Task: estimate the DFT (LDA) result for Sb2Te3 in R-3m (biaxially strained by -4.5% in the (0001) plane, cell otherwise fixed).
Answer: strain energy per atom 46.24 meV/atom and average in-plane normal stress (+ tensile, − compressive) -5.674 GPa

Q: What does PET-MAD-S 1.6 (machine-learned potential) give for In2Ga3N2As3 in Imm2 (uniaxial strain ∥ [100]: -1%)?
A: The strain energy per atom is 0.724 meV/atom and the uniaxial stress σ (positive in tension) is -1.198 GPa.

Q: What does PBE+D3(BJ) give for ordered In0.75Ga0.25Se0.75S0.25 in P3m1 ((0001) plane strained biaxially by -1.5%)?
A: The a-axis lattice constant is 3.859 Å, the lattice parameter c is 16.55 Å, the mass per unit volume is 5.313 g cm⁻³, the average nearest-neighbor distance is 2.569 Å, the shortest S–neighbor distance in the first coordination shell is 2.528 Å and the longest S–X distance (X = first-shell neighbor) is 2.528 Å.

Q: What does DFT-r2SCAN give for rutile TiO2 (sheared by +3% between the [001] and [100] axes)?
A: The mh* (harmonic average over directions) is 2.636 m0, the strain energy per atom is 3.777 meV/atom and the shearing stress (τ) is 3.853 GPa.
Experiment gives unstrained TiO2 (anatase, I41/amd) a hole mass of 0.8 m_e.

Q: What does MACE-MPA-0 (machine-learned potential) give for B2 FeRh in Pm-3m?
A: The average volume per atom is 13.7 Å3/atom.
In experiments on it, the volume is 13.41 Å³/atom (diffraction).

Task: estimate the DFT-PBE result for a two-dimensional (2D) nanosheet of GeO (remark: without LO-TO splitting).
Answer: highest-frequency Γ mode without LO–TO splitting 553 1/cm

Q: What does MS2 give for beta-quartz SiO2 (remark: doubtful)?
A: The mh* (harmonic average over directions) is 2.776 m0.

Task: estimate the PBE+U result for Pb3NiRhO6 in R-3c.
Answer: net spin moment 0.09 μB/atom

Task: estimate the PBE+U result for potassium thallium vanadium oxide (K5TlV2O7) in Pc.
Answer: formation energy from the elements -2.03 eV atom⁻¹

Q: What does HSE06@PBE give for orthorhombic ZnSiN2?
A: The computed band gap Eg is 4.90 eV.

Q: What does r²SCAN+D3(BJ) give for NbMoS4 in P-3m1 (-1.6% biaxial strain in the (0001) plane)?
A: The computed band gap Eg is 0.00 eV.

Task: estimate the DFT-PBE result for cobalt nickel selenide (CoNiSe2) in P-3m1 ((0001) plane strained biaxially by +1%).
Answer: average DOS within approximately ±0.2 eV of the Fermi level 0.932 states/eV per atom, mean magnitude of the group velocity on the Fermi surface 3.045 10⁵ m/s, strain energy per atom 1.620 meV/atom and average in-plane normal stress (+ tensile, − compressive) 1.862 GPa

Q: What does DFT-PBEsol give for TiTaNb2Co4 intermetallic in Amm2 (under uniaxial strain of +1.6% in the [001] direction, other dimensions fixed)?
A: The computed band gap Eg is 0.00 eV.

Task: estimate the PET-OMat-S+D3(BJ) (machine-learned potential) result for GaAlN2 in P3m1 (+0.5% uniaxial strain along [1-100]).
Answer: lowest zone-center optical phonon frequency (negative if imaginary) 182.1 1/cm

Q: What does DFT-PBE give for ZrSi2N4 in Pm (uniaxial strain ∥ [010]: -2.4%) (remark: doubtful: the k-points may have missed a band edge, or a crossing of bands)?
A: The effective mass of electrons is 1.15 m0.

Q: What does DFT (LDA) give for hafnium sulfide (HfS2) in I-42d?
A: The K0 is 21 GPa.
Experimentally, HfS2 (P-3m1) has a bulk modulus of 31.9 GPa.

Task: estimate the PET-OMat-S (machine-learned potential) result for GaAl6As5Sb2 in R3m ((0001) plane strained biaxially by -0.8%).
Answer: average volume per atom 25.1 Å3/atom

Task: estimate the AM05 result for Ni7Ge2Si2 in P3m1.
Answer: average DOS within approximately ±0.4 eV of the Fermi level 0.518 states/eV per atom

Q: What does DFT-PBE give for ordered GeS0.5Te0.5 in Cm (uniaxial strain ∥ [100]: -1.2%) (remark: doubtful)?
A: The effective mass of electrons is 0.19 m0.

Q: What does DFT (LDA) give for indium nitride (InN) (remark: without LO-TO splitting)?
A: The highest-frequency Γ mode without LO–TO splitting is 582 1/cm.
Measurements on InN (F-43m) find a highest zone-centre phonon of 457 cm⁻¹ (film, Raman scattering).

Task: estimate the DFT-r2SCAN result for Mg4As2O9 in P-3.
Answer: computed Eg^dir 1.909 eV

Q: What does optB88-vdW give for Li2TiWO6 in R3 (remark: doubtful)?
A: The effective mass of electrons is 1.44 m0.

Q: What does DFT-r2SCAN give for Cs2CoSiO4 in Cmc21?
A: The net spin moment is 0.00 μB/atom.

Task: estimate the PET-OMAD-S (machine-learned potential) result for hexagonal-diamond Ge in P63/mmc (-0.75% uniaxial strain along [11-20]).
Answer: average volume per atom 22.7 Å3/atom
Experimentally, unstrained Ge (Fd-3m) has a volume of 22.63 Å³/atom (diffraction).